Formula & Space group & Case & Theory & Volume per atom [Å³/atom] & lab value \\
\hline
tetragonal LaPdZnGe$_{2}$ & I$\bar{4}$m2 & - & r2SCAN meta-GGA & 19.3 & - \\
rhombohedral ZrSn$_{3}$S$_{8}$ & R$\bar{3}$m & - & BLYP & 26.9 & - \\
tetragonal Sr$_{5}$Ga & P4/mmm & - & MACE-MPA-0 (machine-learned potential) & 45.2 & - \\
rhombohedral CoNiGe$_{4}$ & R$\bar{3}$m & pressurized to 5 GPa & DFT-LDA & 13.9 & - \\
tetragonal Y$_{5}$Ag & P4/mmm & - & DFT (PBEsol) & 28.4 & - \\
trigonal CdZn$_{2}$Se$_{3}$ & P3m1 & - & HISS & 24.5 & - \\
half-Heusler NaCdAs & - & - & MACE-MPA-0 (machine-learned potential) & 24.2 & NaCdAs (Pnma): volume 22.71 Å³/atom (diffraction) \\
cubic ReO3 & Pm-3m & +0.5% uniaxial strain along [111] & r2SCAN meta-GGA & 13.2 & unstrained ReO3 (Pm-3m): volume 13.02 Å³/atom (diffraction) \\
monoclinic Au$_{3}$Ag$_{2}$ & C2/m & -1.2% equibiaxial strain in (001) & r2SCAN+rVV10 & 17.0 & - \\
orthorhombic tungsten diphosphide & - & -1% equibiaxial strain in (001) & HISS & 14.2 & unstrained WP2 (Cmc21): volume 14.64 Å³/atom (diffraction) \\
rhombohedral ordered Ge$_{0.75}$Si$_{0.25}$ & R3m & +2% equibiaxial strain in (0001) & AM05 & 23.1 & - \\
monoclinic zirconium dioxide & - & -2.4% [010] uniaxial strain & PET-OMat-S (machine-learned potential) & 11.9 & unstrained ZrO2 (P21/c): volume 11.70 Å³/atom (diffraction) \\